Simulation summary

PtNi₂ (No. 164) / BEEF-vdW / mean atomic volume 13 A^3/atom
LaNbO₄ (No. 141) / r2SCAN (remark: doubtful) / hole effective mass mh* harmonically averaged over directions 1.740 m₀
Sr₂HgGe (No. 123), P4/mmm order with 33% unlike pairs / r2SCAN / index of refraction at 193 nm 0.956
Mn₂IrCo₂PdGa₂ (No. 115), at 2 GPa / PBEsol / mean atomic volume 13 A^3/atom
TaPd6Bi (P4/mmm) / SevenNet-0 (machine-learned potential) / B0 133 GPa
Mo6SnGa (P4/mmm) / PBEsol / formation energy 0.2 eV atom⁻¹
Sn₄H₈N₂S₂ (No. 15), +1% biaxial strain in the (001) plane / r²SCAN+rVV10 / a 14.41 Å / lattice constant b 5.603 Å / cell parameter along the c axis 13.31 Å / D_calc 3.602 g/cc / avg. NN distance rNN 1.769 Å / minimum first-shell distance around H 1.705 Å
Si5C2Ge3 (R3m), +4.5% shear strain between [11-20] and [1-100] / r2SCAN / DOS within ~0.2 eV of EF 0.118 states/eV per atom / elastic strain energy 5.614 meV atom⁻¹ / shearing stress 2.617 GPa
beta-acetonitrile (C₂H₃N), +4.5% uniaxial strain along [010] / HSE06+D3 / mean atomic volume 10 A^3/atom [measured: unstrained C2H3N (Cmc21): volume = 10.74 Å³/atom (206 K, diffraction)]
Cs₂MnF₆ (No. 164) / PBEsol (remark: doubtful) / hole effective mass mh* harmonically averaged over directions 8.907 m₀
EuLiTeF (No. 129) / HSE06 / formation energy -2.4 eV atom⁻¹
orthorhombic PbO, +1.6% uniaxial strain along [001], other dimensions held / LDA / calculated minimum vertical band gap 2.412 eV [measured: unstrained PbO (P4/nmm): smallest direct gap = 2.84 eV (300 K, optical absorption)]